DFT results

With HSE06, we obtain for tetragonal CdLi$_{2}$I$_{4}$ (P$\bar{4}$2m) ((001)-plane biaxial strain: +2.4%, cell clamped out of plane) a calculated lowest direct bandgap of 3.677 eV.
With r2SCAN, we obtain for orthorhombic Ag$_{3}$W (Pmmm) a D$_{calc}$ of 12.56 g/cc, a mean nearest-neighbour distance of 2.692 Å, a lattice parameter along the a axis of 2.692 Å, a lattice parameter b of 4.219 Å, a c-axis length of 5.907 Å and an average nearest-neighbor distance at the 12-coordinate Ag site of 2.884 Å.
With rSCAN, we obtain for KNa2As (Fm-3m) a calculated band-gap energy of 1.11 eV.
Calculations on cubic BiPt$_{4}$Sc$_{4}$Sb$_{3}$ (P$\bar{4}$3m) with r2SCANh (remark: doubtful: it includes the strain energy of another functional's geometry) yield an energy relative to the composition-weighted average of ScPtSb and ScPtBi in their F$\bar{4}$3m forms of 1.488 meV atom⁻¹.
With HSEsol, we obtain for monoclinic AlBiO$_{3}$ (Cm) a calculated lowest direct bandgap of 3.753 eV.
Calculations on cubic AlAg$_{3}$ (Pm$\bar{3}$m) with SCAN yield a D(E) averaged from about 0.2 eV below to about 0.2 eV above E$_{F}$ of 0.283 states/eV per atom and a mean Fermi velocity ⟨v$_{F}$⟩ of 12.31 10⁵ m/s.
Calculations on rhombohedral CaC$_{6}$ (R$\bar{3}$m) with vdW-DF3-opt1 yield a D(E) averaged from about 0.2 eV below to about 0.2 eV above E$_{F}$ of 0.206 states/eV per atom.
Calculations on trigonal HfSTe (P3m1) with rVV10 yield a D$_{calc}$ of 6.889 g/cc, a mean nearest-neighbour distance of 2.686 Å, a lattice parameter along the a axis of 3.837 Å, a c-axis length of 12.79 Å and an average nearest-neighbor distance at the 6-coordinate Hf site of 2.746 Å.
Calculations on rhombohedral Sb$_{4}$Se$_{3}$ (R$\bar{3}$m) (at 1 gigapascals) with r2SCAN+D3(BJ) (remark: without LO-TO splitting) yield an ω$_{max}$(Γ) of 202 cm^-1.
With PET-MAD-S 1.6+D3(BJ) (machine-learned potential), we obtain for rhombohedral Cs$_{2}$SN$_{2}$ (R$\bar{3}$m) a cell volume per atom of 29.2 Å^3/atom.
Calculations on rhombohedral ordered In$_{0.2}$Al$_{0.8}$P (R3m) with DD-PBE0 yield a calculated band-gap energy of 1.82 eV.
With r2SCAN, we obtain for monoclinic CaO$_{2}$ (calcium peroxide) (C2/c) ([010] axis strained uniaxially by +1%) a lattice parameter along the a axis of 7.070 Å, a lattice parameter b of 3.593 Å, a c-axis length of 6.670 Å, a D$_{calc}$ of 3.228 g/cc, a mean nearest-neighbour distance of 1.789 Å and a shortest O–neighbor distance in the first coordination shell of 1.490 Å. In experiments on unstrained CaO2 (I4/mmm), the density is 3.23 g/cm³.
Calculations on trigonal CdLiNaO$_{2}$ (P3m1) with DD-RSH-CAM yield a calculated lowest direct bandgap of 3.455 eV.
With HSE06, we obtain for rhombohedral LAO (R$\bar{3}$c) ((0001) biaxial strain, ε = -1.5%) a calculated lowest direct bandgap of 5.210 eV. Measurements on unstrained LaAlO3 (R-3c) find a band gap of 5.6 eV (single crystal, optical measurement).
With HSE06, we obtain for trigonal BiZnRbF$_{6}$ (P312) a calculated band-gap energy of 5.84 eV.
With r2SCAN, we obtain for cubic AlBa$_{2}$SbO$_{6}$ (Fm$\bar{3}$m) a cell volume per atom of 12.7 Å^3/atom.
With mBEEF, we obtain for trigonal Pd$_{2}$LaBaAs$_{2}$ (P$\bar{3}$m1) (remark: doubtful: it includes the strain energy of another functional's geometry) an E$_{form}$ of -1.28 eV atom⁻¹.
Calculations on rhombohedral AlGa$_{3}$In$_{3}$Sb$_{7}$ (R3m) with SevenNet-l3i5 (machine-learned potential) yield an elastic tensor component C$_{44}$ of 12.81 GPa, a VRH Poisson's ratio of 0.300, an empirically predicted hardness H$_{V}$ of 2.252 GPa, a polycrystalline P-wave velocity of 3.180 km/s, a speed of sound (shear waves, polycrystal) of 1.698 km/s and a Debye characteristic temperature from elastic data of 176.3 K.
With r2SCAN, we obtain for tetragonal PdZr (P4/nmm) an E$_{form}$ of -0.62 eV atom⁻¹. In experiments on PdZr (Cm), the formation enthalpy is -122.6 kJ/mol, or -0.6353 eV/atom (high-temperature mixing calorimetry at 1400 K).
Calculations on orthorhombic CdCs$_{2}$SeS (Ima2) with HSE06 yield a calculated band-gap energy of 3.00 eV.
Calculations on tetragonal InMn$_{2}$Ge (P4/mmm) with r2SCAN (remark: doubtful: it relaxed to a cell whose proportions differ from the given one's by over 8%) yield an elastic tensor component C$_{12}$ of 31.03 GPa, an elastic tensor component C$_{13}$ of 30.99 GPa, an elastic tensor component C$_{33}$ of 105.2 GPa, an elastic tensor component C$_{44}$ of 3.08 GPa, a max. atomic spin moment m$_{s}$ of 3.895 μB and a VRH Poisson's ratio of 0.394.
Calculations on Rb2Mg2AsBi (P4mm) with PET-OMat-S (machine-learned potential) yield an E$_{form}$ of -0.52 eV atom⁻¹.
Calculations on tetragonal CuZn$_{2}$ (P4/nmm) ((001) biaxial strain, ε = -3.6%) with HISS yield a lowest zone-center optical phonon frequency (negative if imaginary) of 80.51 cm^-1.
Calculations on cubic IrCr$_{3}$ (Pm$\bar{3}$n) with r2SCAN-L yield a calculated band-gap energy of 0.00 eV. As measured, it has a band gap of 0 eV (a metal, no gap).
With PBEsol, we obtain for Ag5Sn (P-62m) a cell volume per atom of 17.6 Å^3/atom.
With r2SCAN+D3(BJ)-ATM, we obtain for monoclinic SnLiKS$_{2}$ (C2/m) (remark: doubtful: it includes the strain energy of another functional's geometry) an E$_{form}$ of -1.15 eV atom⁻¹.
Calculations on trigonal ordered Na$_{0.5}$Li$_{0.5}$BeP (P$\bar{3}$m1) with TASK yield a hole eff. mass (directional harmonic avg.) of 0.429 m0.
With evGW0@r2SCAN, we obtain for monoclinic LaCa$_{4}$B$_{3}$O$_{10}$ (Cm) (at 7.5 gigapascals) a calculated lowest direct bandgap of 7.284 eV.
With PBEsol, we obtain for tetragonal Ag$_{2}$KSbSe$_{4}$ (I$\bar{4}$2m) ((100) biaxial strain, ε = +0.5%) a D(E) averaged from about 0.2 eV below to about 0.2 eV above E$_{F}$ of 0.035 states/eV per atom, a strain energy per atom of 0.094 meV atom⁻¹ and a direction-averaged in-plane stress σ$_{ip}$ (positive for tension) of 0.105 GPa.
With PBEsol, we obtain for rhombohedral AuYTe$_{2}$ (R$\bar{3}$m) a conduction-band effective mass of 0.25 m0.
With HISS, we obtain for orthorhombic GaHfSi (Imma) a D(E) averaged from about 0.2 eV below to about 0.2 eV above E$_{F}$ of 0.490 states/eV per atom.
With HSE06, we obtain for hexagonal AlYMg (P6$_{3}$/mmc) an E$_{form}$ of -0.36 eV atom⁻¹.